Formula, Symmetry, System, Method, Cell volume per atom [Å³/atom], experiment
FeTeS, P21/c, -, DFT (PBE), 17.3, -
TaSiC2, P3m1, -, PET-OMAD-S (machine-learned potential), 12.2, -
Zr3GeO8, I-42m, "(001) biaxial strain, ε = -0.8%", DFT (PBE), 11.1, unstrained Zr3GeO8 (I-42m): volume = 10.91 Å³/atom (diffraction)
Nb3P, I-42m, under 5 GPa, DFT (r2SCAN), 16.1, -